Simulation summary

With r²SCAN, we obtain for GaAl3N4 (P3m1) a volume of 11 Å³/atom.
With r²SCAN, we obtain for AlScSn (#139) a volume of 21 Å³/atom.
With rVV10, we obtain for AlMg₄Sn (#123) a volume of 26 Å³/atom.
In the lab, CdSe (P63mc) shows a volume of 28.05 Å³/atom (diffraction). With GGA-PBEsol, we obtain for cubic cadmium selenide (#216) a volume of 28 Å³/atom.
Calculations on Ge₃Hf₃N₈ (#166) with r²SCAN yield a volume of 12 Å³/atom.
With HISS+SOC, we obtain for Al₄GaN₂P₃ (#119) (ε_biax = -0.8% in the (001) plane) a volume of 15 Å³/atom.
With r2SCAN+D3(BJ), we obtain for AlKSi (#194) a volume of 28 Å³/atom.
Measurements on ZnP2 (P43212) find a volume of 19.82 Å³/atom (diffraction). Calculations on alpha-ZnP2 (P43212) with PET-OMat-S (machine-learned potential) yield a volume of 20 Å³/atom.